First-principles data

Task: estimate the DFT-r2SCAN result for Au2Tm (I4/mmm, #139).
Answer: lattice parameter along the a axis 3.670 Å and cell length c 8.910 Å
In experiments on it, a = 3.644, c = 8.896 Å (diffraction).